DFT results

In experiments on SSc (Fm-3m) at ambient pressure, the volume is 17.23 Å³/atom (diffraction). DFT-PBEsol predicts that rock-salt SSc (at 8 GPa) has a volume of 16.0 Å³ per atom.
DFT-PBEsol predicts that CN$_2$Nb$_2$Ti (P-6m2) has a volume of 10.5 Å³ per atom.
DFT-PBEsol gives AlAs$_3$Ga$_2$ (I-4m2) (+2.25% uniaxial strain along [100]) a volume of 23.3 Å³ per atom.
DFT-PBEsol gives rock-salt ILi (+1.5% biaxial strain in the (001) plane, other dimensions held) an energy relative to the unstrained cell of 1.694 meV/atom and a mean in-plane stress, positive in tension of 0.750 GPa.